Calculated properties

Within DFT-PBEsol, MnFeAl2Sn2 [P-4m2] (-3.6% biaxial strain in the (001) plane) is found to have a DOS within ~0.2 eV of E_F of 0.633 states/eV per atom, a spin polarisation of the electronic states near the Fermi level of -42.78 %, a max. atomic spin moment m_s of 1.991 Bohr magnetons, an E_strain of 33.69 meV per atom and a mean in-plane stress σ_∥ (positive = tensile) of -9.658 GPa.
Ga5AlN6 [R3] (-0.8% uniaxial strain along [0001]) was studied in DFT-PBE, where its volume per atom equals 11.5 Å³ per atom.
Si2GeO6 [C222] (-0.8% biaxial strain in the (001) plane) was studied in HSE06@PBE, where its calculated band gap equals 6.41 eV.
Within PBE+D3(BJ), ordered W0.5Mo0.5S1.5Se0.5 [P3m1] (-0.5% biaxial strain in the (0001) plane) (remark: without LO-TO splitting) is found to have a maximum zone-center phonon frequency (no LO-TO splitting) of 444 cm-1.
Within DFT-PBE, LuYSn6 [P4/mmm] is found to have a DOS within ~0.2 eV of E_F of 0.513 states/eV per atom.
When Cs3Sb2Cl9 (orthorhombic beta phase, Pnma) at ambient pressure is measured, the optical gap is 2.98 eV (UV-vis diffuse reflectance). alpha-Cs3Sb2Cl9 [P321] (at 8 GPa) was studied in HSE06@PBE, where its calculated direct gap E_g,dir equals 2.363 eV.
Within r2SCAN+rVV10, AsScSeTe2 [R3m] is found to have a volume per atom of 26.5 Å³ per atom.
Within DFT-PBEsol, ordered TiPtGe0.5Si0.5 [P-4m2] (+0.75% biaxial strain in the (001) plane) is found to have an out-of-plane strain normal to (001) of -0.900 %.
Ge6SSe2Te3 [C2/m] was studied in DFT-PBE, where its cell parameter a equals 7.115 angstrom, its unit-cell parameter b equals 12.32 angstrom, its length of lattice vector c equals 7.089 angstrom, its theoretical density equals 5.720 g/cc, its mean distance to the closest neighbouring atom equals 2.839 angstrom and its lattice parameter β (conventional cell) equals 109.5 degrees.
RuAu4 [R-3m] (-0.75% biaxial strain in the (0001) plane) was studied in DFT-PBE, where its cell parameter a equals 2.851 angstrom, its length of lattice vector c equals 36.28 angstrom, its theoretical density equals 17.34 g/cc, its mean distance to the closest neighbouring atom equals 2.834 angstrom, its minimum first-shell coordination distance d_min of Au equals 2.822 angstrom and its longest Au–X distance (X = first-shell neighbor) equals 3.016 angstrom.
TlKPb2I6 [P4/mmm] (on the lattice of CsKPb2I6) was studied in MACE-MPA-0 (machine-learned potential), where its frequency of the lowest Γ-point optical mode (negative values denote imaginary frequencies) equals -39.85 cm-1.
Measurements on ScS (Fm-3m) find a = 5.199 Å (NaCl type, 298 K) and a density of 3.59 g/cm³ (pycnometry). Within DFT-PBE, rock-salt ScS [Fm-3m] is found to have a cell parameter a of 5.222 angstrom, a theoretical density of 3.593 g/cc, a mean distance to the closest neighbouring atom of 2.611 angstrom, a minimum first-shell coordination distance d_min of Sc of 2.611 angstrom and a longest Sc–X distance (X = first-shell neighbor) of 2.611 angstrom.
Within PET-MAD-S 1.6 (machine-learned potential), Cd3In [Immm] (+0.8% uniaxial strain along [100]) is found to have an E_strain of 0.353 meV per atom and a uniaxial normal stress (compression negative) of 0.581 GPa.
When LuIn3 (Pm-3m) is measured, the volume is 23.59 Å³/atom (diffraction). Within MACE-MPA-0 (machine-learned potential), LuIn3 [Pm-3m] is found to have a volume per atom of 24.3 Å³ per atom.
PdCuP [P-62m] was studied in PET-OMat-S (machine-learned potential), where its elastic stiffness c44 equals 6.44 GPa, its VRH Poisson's ratio equals 0.450, its longitudinal sound velocity v_l (polycrystalline) equals 4.484 km s⁻¹, its v_t (polycrystal) equals 1.352 km s⁻¹ and its Debye temperature (elastic) equals 191.6 K.
Within PBE+U, WTiO4 [Cmmm] is found to have a density of states at the Fermi energy of 0.576 states/eV per atom.